First-principles data

[SevenNet-l3i5 (machine-learned potential)] CdO (#225): volume = 14 Å³ per atom; vs measured: volume = 12.94 Å³/atom (diffraction)